formula	symmetry	system	functional	remark	result	experiment
TlHgCl3	Pnma	after r2SCAN+rVV10 structural relaxation	evGW0	-	calculated least direct gap 4.57 eV	band gap 2.74 eV (single crystal, 292 K, optical absorption edge)
Ca4Al6WO16	I-43m	-	PBEsol	-	isotropic shear modulus 33.4 GPa; isotropic Young's modulus 88.7 GPa; isotropic Poisson's ratio 0.327; elastic constant C11 108 GPa; elastic constant C12 73.9 GPa; elastic constant C13 73.9 GPa	-
InBr (indium monobromide)	Cmcm	-	PBEsol	-	calculated least direct gap 0.94 eV	smallest direct gap 2.33 eV (2 K, polarised reflection)
Ce3Pd3Bi4	I-43d	-	B3LYP	-	net magnetic moment 0.06 μB per atom	-
corundum-type Ti2O3	R-3c	-	PBE0	-	elastic constant C33 292 GPa; elastic constant C44 59.8 GPa; elastic constant C66 99.2 GPa	-
BaIn2O4	P2_1/c	-	PBE0	-	volume 14.7 Å³ per atom	volume 14.68 Å³/atom (diffraction)
wolframite-type manganese(II) molybdate	P2/c	-	HSE06+D3	D3 may have made this false; in its own antiferromagnetic order	net magnetic moment 0.00 μB per atom	-
YbCl2 (ytterbium dichloride)	Pbca	-	HSE06, corrected for spin-orbit coupling	-	calculated band gap 2.77 eV	-